First-principles data

Q: What does PET-OMat-S (machine-learned potential) give for NaRhTe₂ (sodium rhodium telluride) (space group P3̄m1, No. 164)?
A: The bulk modulus K is 47 GPa.

Q: What does GGA-PBEsol give for Zr₂Ge (zirconium germanide) (space group P4/nmm, No. 129)?
A: The bulk modulus K is 125 GPa.

Q: What does GGA-PBEsol give for SrLiZn (space group P4/nmm)?
A: The bulk modulus K is 23 GPa.

Q: What does PET-OMat-S (machine-learned potential) give for intermetallic Zr₄AgZn₃ (space group P4/mmm, No. 123)?
A: The bulk modulus K is 103 GPa.

Task: estimate the MACE-MPA-0 (machine-learned potential) result for BaHOI (space group P63mc).
Answer: bulk modulus K 24 GPa

Task: estimate the GFN1-xTB (tight binding) result for Ga5P4Sb (space group I-4m2).
Answer: bulk modulus K 66 GPa

Task: estimate the r²SCAN result for LiNbO3-type MgTiO₃.
Answer: bulk modulus K 180 GPa
In experiments on MgTiO3 (R-3), the bulk modulus is 161 GPa (single crystal, high-pressure single-crystal X-ray diffraction).

Q: What does r²SCAN give for Ca₂FeO₃ (calcium iron oxide) (space group Immm, No. 71) (remark: doubtful)?
A: The bulk modulus K is 99 GPa.

Q: What does HSE06+D3(BJ) give for In₄Sb₂S₃ (space group P3̄m1, No. 164)?
A: The bulk modulus K is 51 GPa.

Q: What does GGA-PBEsol give for InAlO₃ (indium aluminum oxide) (space group R3c, No. 161)?
A: The bulk modulus K is 181 GPa.

Q: What does HISS give for SrPdP (strontium palladium phosphide) (space group P6̄m2, No. 187)?
A: The bulk modulus K is 82 GPa.

Q: What does Stillinger-Weber (force field) give for Hg₆SSe₄Te (space group P3m1, No. 156)?
A: The bulk modulus K is 51 GPa.